1. WMo2VS8 in Pmm2, -0.75% biaxial strain in the (100) plane: PBE mean density of states in a window of roughly ±0.4 eV centred on E_F 0.244 states/eV per atom
2. hexagonal AlCu in No. 187, ε_[1-100] = -2%, uniaxial: EAM (force field) volume per atom 12.8 Å³/atom [measured: unstrained AlCu (C2/m): volume = 14.03 Å³/atom (diffraction)]
3. ZnAl2 in P-3m1, -2% biaxial strain in the (0001) plane: PBE (remark: doubtful: the k-mesh, or the interpolation on it, may be too coarse) lattice constant c 7.064 Å, volumetric mass density 4.224 g cm⁻³, longest center-to-vertex distance in the Zn coordination polyhedron 2.836 Å, strain perpendicular to the (0001) plane 1.049 %
4. orthorhombic InAl2Sb2As in No. 44: PBEsol volumetric mass density 4.693 g cm⁻³, avg. NN distance r_NN 2.560 Å, lattice parameter a 4.349 Å, b lattice parameter 12.95 Å, lattice constant c 6.124 Å, Sb-site bond length averaged over the 4 nearest neighbours 2.704 Å